DFT results

According to HSE06, Ag6GeO4(SO4) [I41/amd] has a calculated least direct gap of 0.79 eV and a calculated band gap with spin-orbit coupling of 0.78 eV.

According to HSE06, Zr3TiO8 [P1] has a calculated least direct gap of 4.96 eV.

At the HSE06 level, CuCd2InSe4 [Cm] shows a calculated least direct gap of 0.70 eV and a calculated band gap with spin-orbit coupling of 0.66 eV. In experiments on CuCd2InSe4 (alloy, F-43m), the band gap is 1.05 eV.

According to HSE06, MgV4O8 [Imm2] has a calculated least direct gap of 2.31 eV, a density of 4.07 g/cm³ and an energy above competing phases of 84 meV/atom.

According to HSE06, olivine-type Mg2GeS4 has a calculated least direct gap of 3.61 eV and a calculated band gap with spin-orbit coupling of 3.49 eV.

According to r²SCANh, B1 MgS has a calculated least direct gap of 5.24 eV, a density of 2.67 g/cm³ and an energy above competing phases of -853 meV/atom. When it is measured, the density is 2.68 g/cm³ (cubic, 298 K).

At the HSE06 level, InB3O6 [Ibam] shows a calculated least direct gap of 4.71 eV and a calculated band gap with spin-orbit coupling of 4.28 eV.

At the HSE06 level, BaSbTe3 [P212121] shows a calculated least direct gap of 0.84 eV.

At the HSE06 level, Ag2HgGeTe2Se2 [C2] shows a calculated least direct gap of 0.58 eV.

At the PBE0 level, Ti3GeO8 [P2/m] shows a calculated least direct gap of 4.02 eV, a density of 4.74 g/cm³ and an energy above competing phases of 27 meV/atom.

According to HSE06, MnCuAs [Pnma] has a calculated least direct gap of 0.64 eV.

According to r²SCAN, LiLuW2O8 [P2/c] has a calculated least direct gap of 4.16 eV.

At the HSE06 level, ZnGaAsS [R3m] shows a calculated least direct gap of 1.98 eV.

According to HSE06, Ge3Se4 [P212121] has a calculated least direct gap of 1.20 eV and a calculated band gap with spin-orbit coupling of 1.03 eV.

At the HSE06 level, Cu2Al2Se3S [C2] shows a calculated least direct gap of 2.52 eV and a calculated band gap with spin-orbit coupling of 2.49 eV.

According to HSE06, stannite Cu2MgSnS4 has a calculated least direct gap of 1.51 eV. As measured, it has a band gap of 1.6 eV.

According to HSE06, PbPo [Fm-3m] has a calculated least direct gap of 0.65 eV.

At the HSE06 level, ZnRuO4 [P2/c] shows a calculated least direct gap of 1.28 eV.

At the HSE06 level, Ca2Si2AsP3 [C2] shows a calculated least direct gap of 2.25 eV, a calculated band gap with spin-orbit coupling of 1.95 eV, a density of 2.84 g/cm³ and an energy above competing phases of 44 meV/atom.

According to HSE06, NaBaAgH4 [P3m1] has a calculated least direct gap of 3.65 eV and a calculated band gap with spin-orbit coupling of 3.27 eV.

At the HSE06 level, NaLaScNbO6 [C2/m] shows a calculated least direct gap of 4.75 eV, a density of 5.19 g/cm³ and an energy above competing phases of -10 meV/atom.

At the r²SCAN level, ErIrO4 [P21/c] (remark: 4f levels left out) shows a calculated least direct gap of 0.21 eV.

According to HSEsol, La2Sn2O7 [Fd-3m] has a calculated least direct gap of 4.59 eV, a calculated band gap with spin-orbit coupling of 4.58 eV, a density of 6.95 g/cm³ and an energy above competing phases of -120 meV/atom. Experimentally, it has a band gap of 4.3 eV (pyrochlore) and a band gap of 4.5 eV (pyrochlore).

At the HSE06 level, CaSbO3 [R3] shows a calculated least direct gap of 3.53 eV and a calculated band gap with spin-orbit coupling of 3.42 eV.